Computed values

Sn8Pb2SeSTe8 (No. 65) by MACE-MPA-0 (machine-learned potential) → V/N 31.9 Å³/atom
zincblende indium phosphide (No. 216), Hf substituting for In (HfIn), sublattice concentration 1/16 by SevenNet-l3i5 (machine-learned potential) → energy of substitution -0.82 eV
CdPb4S2Se3 (No. 8) by DFT (PBEsol) → theoretical VBM–CBM gap 0.36 eV
Th3P4-type La3Te4, neutral He interstitial (He_{i}), 28-atom supercell, Te-rich conditions by HSE06 hybrid DFT (remark: doubtful: it includes the strain energy of another functional's geometry) → ΔEf 1.23 eV
In2AlPAs2 (P-3m1), (10-10) surface, 10.0 Å film by r2SCAN meta-GGA → nearest-neighbor distance averaged over all atoms 2.557 Å, geometric slab thickness excluding atomic radii 9.690 Å, min. internuclear distance 2.430 Å
SnGaZr4N2 (No. 187) by mBEEF → D(E) averaged from about 0.4 eV below to about 0.4 eV above EF 0.398 states/eV per atom
NiInSb (No. 216), (110) facet, 4.4 Å thin film by DFT (PBEsol) → theoretical VBM–CBM gap 0.00 eV
NiIrY2 (No. 38), (010) facet, 3.9 Å thin film by DFT (PBEsol) → electron work function 2.93 eV
ordered Zr0.5Ti0.5Pd (No. 123) by r2SCAN meta-GGA → V/N 17.0 Å³/atom
TiZrHf2N4 (No. 156), C substituting for N (CN) (next to 6 Hf), sublattice concentration 1/16 by r2SCAN meta-GGA → D(E) averaged from about 0.4 eV below to about 0.4 eV above EF 0.272 states/eV per atom
Sr2Zn4GaSn3 (P-4m2), neutral Zn vacancy (site 3 of 3), 30-atom cell by DFT (PBEsol) → average nearest-neighbor outward relaxation at the defect site -0.175 Å, maximum host-atom displacement 0.335 Å
CuAu2Sc3 (No. 123), (110) facet, 7.0 Å thin film by r2SCAN+rVV10+SOC → D(E) averaged from about 0.2 eV below to about 0.2 eV above EF 0.806 states/eV per atom
AgCo2 (No. 164), (10-10) facet, 9.1 Å thin film by HSE06 hybrid DFT (remark: doubtful: the cells may be in different spin or electronic states, so their differences needn't come from the stated change) → magnetic moment 1.31 μ_B/atom
CoTa2Si2 (No. 12), (100) facet, 12.6 Å thin film by r2SCAN meta-GGA → electron work function 4.31 eV
Nb6CP2 (No. 12), (110) facet, 12.7 Å thin film by r2SCAN meta-GGA → electron work function 3.66 eV
wolframite-type magnesium molybdate, Si substituting for O (SiO) (next to 1 Mg and 2 Mo), sublattice concentration 1/16 by mBJ (remark: doubtful) → theoretical largest spacing between adjacent energy levels near the Fermi level 1.028 eV [lab value: MgMoO4 (C2/m): optical gap = 4.97 eV (the energy at which the edge's Urbach tails converge, from 100 to 500 K, by optical absorption, on a single crystal)]
CrV3Se8 (No. 166) by rVV10 → lattice parameter along the a axis 6.784 Å, lattice parameter c 19.01 Å
NbTaSi (No. 69), (110) facet, 8.8 Å thin film by vdW-DF2 → electron work function 4.28 eV
AlIn2PSb2 (No. 8) by HSE06 hybrid DFT → theoretical largest spacing between adjacent energy levels near the Fermi level 0.781 eV, theoretical E_gap (HOMO-LUMO) 0.781 eV
Na2SVO4F3 (No. 2), neutral vacant Na site (Va_{Na}) (next to 2 F and 5 O), 44-atom simulation cell by r2SCAN meta-GGA → theoretical largest spacing between adjacent energy levels near the Fermi level 1.105 eV, theoretical E_gap (HOMO-LUMO) 0.000 eV
Nb7TaAs3P5 (No. 5), neutral vacant As site (VAs) (next to 6 Nb), 32-atom cell, chemical potentials of the pure elements by r2SCAN+SOC → ΔEf 3.98 eV
ordered Cd0.8Hg0.2O (No. 87), (001) facet, 9.4 Å thin film by PBEsol+D3(BJ) (remark: doubtful) → electron work function 5.05 eV
W2Pt3Pd (Pmm2), (110) surface, 9.0 Å film by mBEEF → electron work function 5.41 eV
AlRuMo (No. 107), Zn substituting for Al (ZnAl), sublattice concentration 1/9 by GAM → D(E) averaged from about 0.4 eV below to about 0.4 eV above EF 0.536 states/eV per atom
Pt3Sr (No. 166), neutral vacant Sr site (VSr) (20-fold site), 36-atom supercell, Pt-rich conditions by r2SCAN meta-GGA → ΔEf 1.27 eV
Ni2AuIn2 (P4/mbm), (100) surface, 6.9 Å film by DFT (PBEsol) → specific surface energy 1.56 J/m^2
CoMoP (No. 62), (100) facet, 11.5 Å thin film by HSE06 hybrid DFT → theoretical VBM–CBM gap 0.00 eV
lutetium pyrosilicate (Lu2Si2O7) (No. 92), neutral vacant O site (VO) (site 2 of 4), 44-atom cell, chemical potentials of the pure elements by AM05 (remark: doubtful: it includes the strain energy of another functional's geometry) → ΔEf 6.15 eV
Zn3CdSe2Te2 (No. 38), Bi substituting for Te (BiTe) (next to 2 Cd and 2 Zn), sublattice concentration 1/8 by DFT (PBEsol) (remark: doubtful: the moment doesn't fit the electron count, so bands are partly filled on this k-mesh) → total spin moment per cell 0.630 μB, max. atomic spin moment ms 0.126 μB
SnSSe (No. 216), (110) facet, 9.4 Å thin film by HISS → CBM depth below vacuum 4.81 eV
Zn2MgTe3 (No. 9), (010) facet, 6.6 Å thin film by PET-OMat-S (machine-learned potential) → specific surface energy 0.29 J/m^2
Pd3AsSe (No. 12) by r2SCAN+rVV10 → V/N 17.6 Å³/atom